Ba3LaLu2ScO9 in R3
functional: DFT (r2SCAN)
E_f: -3.45 eV atom⁻¹

rhombohedral LaAlO3 in R-3c, rhombohedral
functional: Boltzmann equation in the hybrid HSE06
off-diagonal share of the lattice thermal conductivity at 300 K in an HSE06 BTE calculation: 8.18 %
ratio of largest to smallest principal lattice thermal conductivity at 300 K from the phonon Boltzmann equation at the HSE06 level: 1.33
lattice thermal conductivity along the least conductive direction at 300 K (BTE, HSE06): 8.06 W/mK
mean relative phonon linewidth at 300 K (BTE, HSE06): 2.17 %
mean phonon thermal conductivity at 300 K from Boltzmann transport with the HSE06 hybrid functional: 8.95 W/mK
κl,avg (HSE06, T = 300 K, grain size 20 nm): 6.1 W/mK
observed: thermal conductivity = 9 W/(m K) (295 K)

GaAlF6 in C2/m, monoclinic
functional: DFT (r2SCAN)
κL along a at 300 K (BTE, r2SCAN): 5.31 W/mK
lattice thermal cond. κ_latt ∥ b (T = 300 K, r2SCAN, Boltzmann eq.): 6.28 W/mK
r2SCAN BTE lattice thermal conductivity along c at 300 K: 7.22 W/mK
phonon mean free path at 50% cumulative lattice thermal conductivity at 300 K (BTE, r2SCAN): 22.4 nm
average LTC at 300 K excluding isotope scattering, from r2SCAN Boltzmann transport calculations: 6.28 W/mK
four-phonon contribution to the total scattering rate of heat-carrying phonons at 300 K (BTE, r2SCAN): 7.5 %

Ni2MnO3 in P-3m1, trigonal
functional: DFT (r2SCAN)
net spin moment: 0.00 μB/atom

half-Heusler TiNiGe in F-43m
functional: r2SCAN+rVV10
computed Eg^dir: 1.65 eV

Mg20SiAs12 in Im-3, cubic
functional: hybrid DFT (HSE06)
computed Eg^dir: 1.43 eV
calculated density: 3.36 g/cm³
energy relative to competing phases: 149 meV per atom

Zn4In5RhV2O18 in C2/m, monoclinic
functional: DFT (r2SCAN)
incompressibility: 177 GPa

TbGaAl in P-6m2, hexagonal
functional: DFT (r2SCAN)
E_f: -0.67 eV atom⁻¹